compound  symmetry  case  functional  remark  result  measured
dimanganese boride (Mn2B)  No. 140  +2% equibiaxial strain in (100)  HSEsol  -  wavenumber of the lowest-lying optical phonon at the Brillouin zone centre (negative if imaginary) -117.5 cm⁻¹  -
CsCuF5  No. 71  -  hybrid DFT (HSE06)  -  calculated bandgap energy 0.00 eV  -
YRuAl  No. 187  fixed YRuGa cell  DFT (r2SCAN)  -  density of states N(E) averaged over approximately EF ± 0.2 eV 0.592 states/eV per atom; mean magnitude of the group velocity on the Fermi surface 5.099 10⁵ m/s; direction-averaged ωp 4.981 eV; ωp (basal plane) 5.699 eV; bare c-axis plasma frequency ωp,c 3.077 eV; direction-averaged ρλ 11.46 10⁻¹⁶ Ω m²  -
La2Rh3Al  No. 166  -  DFT-PBEsol  -  resistivity ρ at 300 K 27.5 micro-ohm cm  -
LaPtNiSn  No. 160  -  r2SCAN+rVV10  -  mean atomic volume 21.2 A^3/atom  -
Sc2CoIn  No. 123  -1% equibiaxial strain in (100)  v2-sregTM  -  net magnetic moment μ 0.22 μB/atom  -
PtLi3  No. 47  -  HISS  -  mean atomic volume 14.6 A^3/atom  -
Sc3GaN  No. 221  -  SevenNet-0 (machine-learned potential)  -  ΔHf -1.24 eV/atom  -
RuAsO4  No. 109  -  PET-OMat-S (machine-learned potential)  without LO-TO splitting  highest Γ-point phonon frequency 721 cm⁻¹  -
Hf2TaIr  No. 123  fixed Hf2TaNi cell  DFT-PBEsol  -  wavenumber of the lowest-lying optical phonon at the Brillouin zone centre (negative if imaginary) 108.4 cm⁻¹  -
MnCo2AuN  No. 123  -  PET-OMat-S (machine-learned potential)  -  ΔHf -0.14 eV/atom  -
gamma-TiAl  P4/mmm  -  DFT (r2SCAN)  -  elastic stiffness coefficient c13 89.70 GPa; elastic stiffness coefficient c33 184.1 GPa; elastic stiffness coefficient c44 124.5 GPa; Poisson's ratio νH in the Hill approximation 0.236; speed of sound (longitudinal, polycrystalline) 7.634 km s⁻¹; isotropic aggregate VS 4.486 km s⁻¹  TiAl (γ, P4/mmm): Poisson's ratio 0.238
SrTa2O6  P-31m  -  rMS-RPBEl  -  mean atomic volume 15.0 A^3/atom  SrTa2O6 (Pnma): volume 13.12 Å³/atom (diffraction)
GeSiC2  R3m  -  DFT-PBEsol  -  bulk modulus K 203 GPa  -
AgCu2PS4  No. 121  -  r2SCAN+D4  -  mean atomic volume 18.2 A^3/atom  -
InAlPSb  No. 25  fixed InAlAsSb cell  hybrid DFT (HSE06)  -  mean nearest-neighbor separation 2.614 Å; P-site bond length averaged over the 4 nearest neighbours 2.532 Å  -